compound; symmetry; theory; cell volume per atom [Å^3/atom]; measured
Au2NiO4Zr; C2/m, No. 12; r2SCAN+U; 13.5; -
BiNbO5; Immm, No. 71; r2SCAN+rVV10; 13.9; -
BrO6P2Pm; I4/mmm, No. 139; r2SCAN+rVV10; 23.1; -
gamma-P3N5; Imm2; r2SCAN; 9.4; volume = 9.25 Å³/atom (diffraction)